Computed values

Al4As3P (P-43m) | LDA | VRH shear modulus G 42.78 GPa | E_Hill 108.8 GPa | highest Γ-point phonon frequency of the simulation cell 402.1 cm⁻¹ | mixing enthalpy with respect to F4̄3m AlP and F4̄3m AlAs 4.848 meV/atom | polycrystalline Poisson's ratio ν (Hill average) 0.271 | Vickers hardness H_V from an empirical formula 6.459 GPa
Al₂GaP₂Sb (P3m1, #156) | GGA-PBEsol | VRH shear modulus G 40.06 GPa | E_Hill 101.5 GPa | single-crystal elastic constant C11 134.7 GPa | single-crystal elastic constant C12 45.94 GPa | single-crystal elastic constant C13 37.28 GPa | single-crystal elastic constant C33 143.2 GPa
zircon-type yttrium orthovanadate | GGA-PBEsol | VRH shear modulus G 50.70 GPa | E_Hill 135.5 GPa | single-crystal elastic constant C11 248.1 GPa | single-crystal elastic constant C12 50.62 GPa | single-crystal elastic constant C13 87.24 GPa [expt.: Young's modulus 133 GPa, C11 244.5 GPa (zircon, 300 K, ultrasonic), C12 48.9 GPa, C13 81.2 GPa]
ordered Sr₀.₅Ca₀.₅Te (P4/mmm, #123) | GGA-PBEsol | VRH shear modulus G 23.40 GPa | E_Hill 58.25 GPa | highest Γ-point phonon frequency of the simulation cell 146.9 cm⁻¹ | mixing enthalpy with respect to Fm3̄m SrTe and Fm3̄m CaTe 20.42 meV/atom | polycrystalline Poisson's ratio ν (Hill average) 0.244 | longitudinal sound speed in the polycrystalline material 3.830 km s⁻¹
A15 Ta3Au (Pm-3n) | PET-OMAD-S (machine-learned potential) | VRH shear modulus G 67.89 GPa | E_Hill 182.5 GPa | single-crystal elastic constant C11 357.2 GPa | single-crystal elastic constant C12 113.6 GPa | single-crystal elastic constant C44 44.94 GPa | polycrystalline Poisson's ratio ν (Hill average) 0.344
zinc-blende boron phosphide (F4̄3m, #216), at 10 GPa | GGA-PBEsol | VRH shear modulus G 175.0 GPa | E_Hill 409.1 GPa | single-crystal elastic constant C11 390.0 GPa | single-crystal elastic constant C12 113.8 GPa | single-crystal elastic constant C44 205.0 GPa [expt.: BP (F-43m) at ambient pressure: shear modulus 136 GPa, Young's modulus 324 GPa, C44 160 GPa (293 K); BP (cubic, F-43m) at ambient pressure: C11 315 GPa (single crystal, 298 K); BP (zincblende, F-43m) at ambient pressure: C12 100 GPa (298 K, Brillouin scattering)]
half-Heusler PdScSb (F4̄3m, #216) | GGA-PBEsol | VRH shear modulus G 51.20 GPa | E_Hill 133.2 GPa | single-crystal elastic constant C11 164.9 GPa | single-crystal elastic constant C12 84.91 GPa | single-crystal elastic constant C44 60.39 GPa | highest Γ-point phonon frequency of the simulation cell 235.6 cm⁻¹
strontium subnitride (Sr₂N) (R3̄m, #166) | PET-OMAD-S (machine-learned potential) | VRH shear modulus G 8.00 GPa | E_Hill 20.43 GPa | single-crystal elastic constant C11 67.44 GPa | single-crystal elastic constant C12 29.30 GPa | single-crystal elastic constant C13 0.26 GPa | single-crystal elastic constant C33 9.38 GPa
magnesite (magnesium carbonate) (R3̄c, #167) | GGA-PBEsol | VRH shear modulus G 67.32 GPa | E_Hill 168.7 GPa | single-crystal elastic constant C11 257.6 GPa | single-crystal elastic constant C12 76.63 GPa | single-crystal elastic constant C13 60.98 GPa | single-crystal elastic constant C33 150.3 GPa [expt.: shear modulus 68 GPa (magnesite), Young's modulus 169.7 GPa (magnesite), C11 259 GPa (magnesite, 298 K), C12 75.6 GPa (magnesite, 298 K), C13 58.8 GPa (magnesite), C33 156 GPa (ultrasonic)]
smithsonite (zinc carbonate) | PET-OMAD-S (machine-learned potential) | VRH shear modulus G 58.07 GPa | E_Hill 151.1 GPa | single-crystal elastic constant C11 257.4 GPa | single-crystal elastic constant C12 106.8 GPa | single-crystal elastic constant C13 72.71 GPa | single-crystal elastic constant C33 163.0 GPa
NbSiC₂ (P6₃mc, #186) | PET-OMat-S (machine-learned potential) | VRH shear modulus G 77.70 GPa | E_Hill 204.3 GPa | single-crystal elastic constant C11 327.0 GPa | single-crystal elastic constant C12 128.5 GPa | single-crystal elastic constant C13 83.71 GPa | single-crystal elastic constant C33 409.8 GPa
Mg4Ag4BiSb3 (P-43m) | PET-OMAD-S (machine-learned potential) | VRH shear modulus G 15.22 GPa | E_Hill 42.10 GPa | highest Γ-point phonon frequency of the simulation cell 194.0 cm⁻¹ | mixing enthalpy with respect to F4̄3m MgAgSb and F4̄3m MgAgBi 2.982 meV/atom | polycrystalline Poisson's ratio ν (Hill average) 0.383 | longitudinal sound speed in the polycrystalline material 3.479 km s⁻¹
half-Heusler HfNiSn (F-43m) | GGA-PBEsol | VRH shear modulus G 84.43 GPa | E_Hill 211.1 GPa | single-crystal elastic constant C11 265.6 GPa | single-crystal elastic constant C12 78.47 GPa | single-crystal elastic constant C44 78.82 GPa | polycrystalline Poisson's ratio ν (Hill average) 0.250 [expt.: shear modulus 65.9 GPa (half-Heusler, isotropic polycrystal, printed as c44, RUS), Young's modulus 161.1 GPa (half-Heusler, polycrystal, RUS), Poisson's ratio 0.223 (half-Heusler, polycrystal, RUS)]
Ta2VTiC2 (P3m1) | MACE-MPA-0 (machine-learned potential) | VRH shear modulus G 76.57 GPa | E_Hill 205.1 GPa | single-crystal elastic constant C11 405.7 GPa | single-crystal elastic constant C12 129.5 GPa | single-crystal elastic constant C13 113.3 GPa | single-crystal elastic constant C33 392.6 GPa
HgK₂O₂ (I4/mmm, #139) | GGA-PBEsol | VRH shear modulus G 15.75 GPa | E_Hill 40.63 GPa | single-crystal elastic constant C11 43.83 GPa | single-crystal elastic constant C12 17.98 GPa | single-crystal elastic constant C13 21.41 GPa
MgB2SnO6 (R-3) | PET-OMAD-S (machine-learned potential) | VRH shear modulus G 87.28 GPa | E_Hill 218.2 GPa | single-crystal elastic constant C11 334.9 GPa | single-crystal elastic constant C12 100.5 GPa | single-crystal elastic constant C13 72.36 GPa | single-crystal elastic constant C33 199.8 GPa